Computed values

We ran PET-OMAD-S (machine-learned potential) on AsBiSc2 (#166) and found that its lowest zone-centre optic mode frequency (negative when imaginary) is 113.6 cm⁻¹.

We ran r²SCAN on Al2Au2SrZn (#12) and found that its density of states within about 0.4 eV of the Fermi energy is 0.297 states/eV per atom and its highest phonon frequency at q = 0 for the cell used in the calculation is 306.7 cm⁻¹.

We ran r²SCAN+rVV10 on SeTeTi (#156) (at the lattice parameters of MnSeTe) (remark: without LO-TO splitting) and found that its top zone-centre optical mode is 288 cm⁻¹.

When HfO3Zn (#148) is calculated with PBE0, the calculated E_gap is 6.5 eV.

When FePd5Ru2 (#139) is calculated with HSE (remark: not the ground state; doubtful), the elastic stiffness coefficient c44 is 100.7 GPa, the ν_VRH is 0.328, the longitudinal sound velocity vl (polycrystalline) is 4.833 km/s, the transverse acoustic velocity vT in polycrystalline form is 2.447 km/s and the Debye temperature ΘD from the average sound velocity is 333.7 K.

When AuKTe (#194) is calculated with PBEsol+D3(BJ), the atomic volume is 28 Å^3/atom. When it is measured, the volume is 30.36 Å³/atom (diffraction).

We ran PET-MAD-S 1.6 (machine-learned potential) on F6KRbZn2 (#225) and found that its mean κ_lat (T = 300 K) is 2.792 W/m·K and its directionally averaged lattice thermal conductivity at 300 K without isotope scattering is 2.800 W/m·K.

When Cu2GeP4Sn (#82) is calculated with GGA-PBEsol, the lowest zone-centre optic mode frequency (negative when imaginary) is 90.20 cm⁻¹, the ρab (phonon-limited, 300 K) is 30.62 μΩ cm, the phonon-limited resistivity along the c axis at 300 K is 27.94 μΩ cm, the dimensionless electron–phonon coupling λel-ph is 0.516 and the mean free path le of conduction electrons at 300 K is 6.091 nm.

When AuBi3Fe (#11) is calculated with GGA-PBEsol (remark: doubtful), the density of states within about 0.2 eV of the Fermi energy is 0.546 states/eV per atom.

We ran BEEF-vdW on CaPb3Te4 (#65) (remark: doubtful) and found that its electron effective mass is 0.15 m_e.

When Cl2O2Pb2Zn (#12) is calculated with r²SCAN+rVV10, the formation energy per atom is -1.5 eV per atom.

We ran PET-MAD-S 1.6 (machine-learned potential) on F3FrSr (#221) and found that its atomic volume is 22 Å^3/atom.

When PdTi5 (#65) (under uniaxial strain of +3% in the [100] direction) is calculated with LDA (VWN), the density of states within about 0.2 eV of the Fermi energy is 1.528 states/eV per atom.

We ran mTASK on Re2FeAl (Pmmm) and found that its net magnetization is 0.7 μB/atom.

We ran PET-MAD-S 1.6 (machine-learned potential) on dinickel boride (#140) (biaxially strained by -2% in the (001) plane) and found that its E_strained − E_unstrained is 9.141 meV atom⁻¹ and its mean in-plane normal stress in the tension-positive convention is -8.833 GPa.

We ran PET-OMat-S (machine-learned potential) on Co3Mn2Tl (#65) and found that its bulk modulus B is 148 GPa.

When CaHfNa2Te4 (#10) is calculated with HSE, the atomic volume is 31 Å^3/atom.

We ran LAK on L12 Pd3Ti (+3% strain along [111], no Poisson relaxation) and found that its E_strained − E_unstrained is 11.76 meV atom⁻¹ and its axial stress under uniaxial loading (tensile positive) is 7.696 GPa.

When CuScTi4 (#123) is calculated with MS0, the density of states within about 0.2 eV of the Fermi energy is 0.807 states/eV per atom.

We ran r²SCAN on Ta2V2W (#166) (at the lattice parameters of V2WMo2) and found that its electrical resistivity at 300 K is 16 μΩ cm.

When Rh2In2Sn (P-3m1) is calculated with PET-MAD-S 1.6 (machine-learned potential), the lowest zone-centre optic mode frequency (negative when imaginary) is 106.7 cm⁻¹.

When AlGaTe3 (#9) (biaxially strained by +1% in the (100) plane) is calculated with GGA-PBEsol, the E_strained − E_unstrained is 1.157 meV atom⁻¹ and the mean in-plane normal stress in the tension-positive convention is 0.574 GPa.

We ran HSE on tetragonal yttrium orthoniobate (#88) and found that its atomic volume is 12 Å^3/atom. Measurements on YNbO4 (C2/c) find a volume of 12.22 Å³/atom (diffraction).

When BGaP2 (#160) (under uniaxial strain of +3% in the [1-100] direction) is calculated with PBEsol on HSE06 bands + spin-orbit coupling, the electron mobility (directional average, 300 K) is 399.6 cm2/V·s, the μe along the stress axis at 300 K is 498.7 cm2/V·s, the average μe perpendicular to the stress direction at T = 300 K is 350.1 cm2/V·s, the p-type carrier mobility at 300 K (orientational average) is 719.9 cm2/V·s and the hole mobility along the stress direction at 300 K is 485.4 cm2/V·s.

We ran r²SCAN on BaNiSn2 (#166) (at the lattice parameters of BaPdSn2) and found that its calculated E_gap is 0.0 eV.

We ran PET-OMat-S (machine-learned potential) on B20 GeRu (#198) (remark: without LO-TO splitting) and found that its top zone-centre optical mode is 287 cm⁻¹.

When Mo3S7SnTe (#156) (under uniaxial strain of +0.5% in the [1-100] direction) is calculated with r²SCAN+rVV10, the density of states within about 0.4 eV of the Fermi energy is 0.082 states/eV per atom.

We ran r²SCAN on In2Al2PAs3 (P-4m2) (+2% biaxial strain in the (110) plane, other dimensions held) and found that its E_strained − E_unstrained is 9.219 meV atom⁻¹ and its mean in-plane normal stress in the tension-positive convention is 2.842 GPa.

We ran r²SCAN on AgF4Sr (#140) (at the lattice parameters of CaAgF4) and found that its density of states within about 0.4 eV of the Fermi energy is 0.458 states/eV per atom.

We ran optB88-vdW on N2Nb3P2Ta (#8) (remark: doubtful: it includes the strain energy of another functional's geometry) and found that its mixing enthalpy with respect to Cm TaNb3P4 and Cm TaNb3N4 is 242.9 meV atom⁻¹.

We ran HSE on PbSe2Te2Zn3 (#160) and found that its electron effective mass is 0.55 m_e.

When Sr4Se2BrCl3 (Cm) is calculated with evGW0@r²SCAN, the calculated E_gap is 5.6 eV.